{"formula": "zinc-blende SiGe(110)", "case": "H-terminated 15.7 Å slab", "xc": "optB88-vdW", "CBM depth below vacuum [eV]": 3.63}
{"formula": "PtGa", "case": "(110) surface slab, ca. 10 Å thick", "xc": "PBEsol", "length of lattice vector a [Å]": 4.902, "lattice parameter b [Å]": 6.933, "mean nearest-neighbour distance [Å]": 2.522, "thickness excluding van der Waals radii [Å]": 9.745}
{"formula": "α-CaH2(010)", "case": "7.1-Å-thick slab", "xc": "PBEsol", "ionisation energy [eV]": 4.35}
{"formula": "Sn3SiGe4", "sg": "P-43m", "xc": "PW91", "DOS within ~0.4 eV of E_F [states/eV per atom]": 0.069, "energy of mixing ΔE_mix (reference states: SiGe and SnGe, both in space group F-43m) [meV atom⁻¹]": 30.44}
{"formula": "HfGeSi2O8", "sg": "P21", "xc": "PBE", "electron effective mass m* [m_0]": 0.70}
{"formula": "BiSbBr6", "sg": "C2", "case": "sheet, 1 layer", "xc": "PBE+D3(BJ)", "cleaving energy [J/m²]": 0.17}
{"formula": "rock-salt YN", "sg": "Fm-3m", "xc": "HSE06@PBE", "theoretical E_g (direct) [eV]": 1.718, "experimental value": "smallest direct gap 1.45 eV (powder, optical absorption edge)"}
{"formula": "Si2N2O", "case": "(110) surface slab, approx. thickness 9 Å, As instead of the outermost N", "xc": "PBEsol", "mean nearest-neighbour distance [Å]": 1.729, "thickness excluding van der Waals radii [Å]": 9.552, "distance from a substituent to the closest unsubstituted atom of the slab [Å]": 2.328}